{"formula": "WMo₂", "sg": "P-3m1", "case": "+1.2% axial strain in the [0001] direction", "xc": "DFT-PBEsol", "lattice constant a [Å]": 4.420, "lattice parameter c [Å]": 2.753, "mass per unit volume [g cm⁻³]": 13.40, "mean nearest-neighbour distance [Å]": 2.710, "distance from tungsten to the closest atom in its first coordination shell [Å]": 2.713, "maximum first-shell W–neighbour separation r_max [Å]": 2.753}
{"formula": "ZrSiC₂", "sg": "P3m1", "xc": "DFT-PBEsol", "lattice constant a [Å]": 3.314, "lattice parameter c [Å]": 11.04, "mass per unit volume [g cm⁻³]": 4.532, "mean nearest-neighbour distance [Å]": 1.978, "distance from zirconium to the closest atom in its first coordination shell [Å]": 2.098, "maximum first-shell Zr–neighbour separation r_max [Å]": 2.250}
{"formula": "Ti2Ni3C4", "sg": "P63/mmc", "xc": "DFT-PBE", "lattice constant a [Å]": 3.153, "lattice parameter c [Å]": 20.61}
{"formula": "RuCoSi₂", "sg": "P4/mmm", "case": "pressurized to 12 GPa", "xc": "DFT-PBEsol", "lattice constant a [Å]": 2.834, "lattice parameter c [Å]": 5.447, "mass per unit volume [g cm⁻³]": 8.205, "mean nearest-neighbour distance [Å]": 2.398, "distance from ruthenium to the closest atom in its first coordination shell [Å]": 2.476, "maximum first-shell Ru–neighbour separation r_max [Å]": 2.834}
{"formula": "PtPd₂NiSi₄", "sg": "P4mm", "case": "biaxial ε∥ = -2.4%, (001) plane", "xc": "DFT-PBEsol", "lattice constant a [Å]": 3.232, "lattice parameter c [Å]": 10.02, "mass per unit volume [g cm⁻³]": 9.189, "mean nearest-neighbour distance [Å]": 2.411, "distance from palladium to the closest atom in its first coordination shell [Å]": 2.450, "maximum first-shell Pd–neighbour separation r_max [Å]": 2.867}
{"formula": "ordered Hf₀.₂₅Ti₀.₇₅O₂", "sg": "C222", "case": "biaxial ε∥ = +1.5%, (100) plane", "xc": "DFT-PBEsol", "lattice constant a [Å]": 5.319, "b-axis lattice constant [Å]": 10.00, "lattice parameter c [Å]": 5.500, "mass per unit volume [g cm⁻³]": 5.109, "mean nearest-neighbour distance [Å]": 1.944, "distance from oxygen to the closest atom in its first coordination shell [Å]": 1.916}
{"formula": "tantala", "sg": "I4/mmm", "xc": "DFT (LDA)", "lattice constant a [Å]": 5.221, "lattice parameter c [Å]": 9.562, "mass per unit volume [g cm⁻³]": 5.629, "mean nearest-neighbour distance [Å]": 1.900, "experiment": "Ta2O5 (phase not stated): density = 8.24 g/cm³"}
{"formula": "SrSi₆N₈", "sg": "Imm2", "xc": "DFT-r2SCAN", "lattice constant a [Å]": 7.878, "b-axis lattice constant [Å]": 9.284, "lattice parameter c [Å]": 4.812, "mass per unit volume [g cm⁻³]": 3.474, "mean nearest-neighbour distance [Å]": 1.776, "distance from silicon to the closest atom in its first coordination shell [Å]": 1.672, "experiment": "a = 7.855, b = 9.26, c = 4.801 Å (diffraction, on the paper's own axes)"}